formula	symmetry	system	lab value	theory	remark	result
HfTi6N7	I4/mmm	biaxial ε_∥ = +1%, (001) plane	-	PBEsol	-	volume per atom 10 Å3/atom
SrAu5	P6/mmm	uniaxial ε_[0001] = +1.5%, ε_⊥ = 0	-	PET-OMat-S (machine-learned potential)	-	strain energy per atom 1.881 meV per atom; σ_uniaxial (tensile > 0) 1.816 GPa
WMoSe4	-	two-dimensional crystal	-	PBEsol	-	ionization potential 5.3 eV
tetragonal SrHfO3	I4/mcm	uniaxial ε_[100] = +2.25%, ε_⊥ = 0	-	PET-OMat-S (machine-learned potential)	-	strain energy per atom 5.424 meV per atom; σ_uniaxial (tensile > 0) 5.455 GPa
Ag	Fm-3m	-	volume 17.05 Å³/atom (293 K, diffraction)	PBEsol	doubtful	volume per atom 17 Å3/atom
KLiNb2O6	R32	under 16 GPa	-	PBEsol	-	volume per atom 11 Å3/atom
LaPd2Si3	P6/mmm	-	-	r2SCAN	doubtful	density of states N(E) averaged over approximately E_F ± 0.2 eV 0.404 states/eV per atom
Bi2FeAlO6	R3	-	-	PET-OMat-S (machine-learned potential)	without LO-TO splitting	highest phonon wavenumber at q = 0 (without LO–TO splitting) 666 cm⁻¹
WCo7	Pmm2	(100) biaxial strain, ε_∥ = +1.5%, ε_⊥ = 0	-	PBE	-	density of states N(E) averaged over approximately E_F ± 0.2 eV 1.106 states/eV per atom; spin polarization around the Fermi energy -37.77 %; maximum local spin moment 1.672 Bohr magnetons; average in-plane stress (σ_xx + σ_yy)/2 (tensile > 0) 6.921 GPa
HfCoSi4	Amm2	in the HfTiSi4 lattice	-	PW91	-	density of states N(E) averaged over approximately E_F ± 0.2 eV 0.555 states/eV per atom
Zn3Bi2	Pn-3m	under 3 GPa	-	PBEsol	-	cell length a 6.317 Å; mass per unit volume 8.092 g/cm3; mean nearest-neighbour distance 2.735 Å; shortest bond length from Zn to its first coordination sphere 2.735 Å; longest Zn–X distance (X = first-shell neighbor) 2.735 Å; relative change in volume ΔV/V_0 -5.709 %
Ti3Nb2Cr3N8	Pm	-	-	r2SCAN	-	density of states N(E) averaged over approximately E_F ± 0.4 eV 0.322 states/eV per atom; spin polarization around the Fermi energy -16.11 %; maximum local spin moment 2.170 Bohr magnetons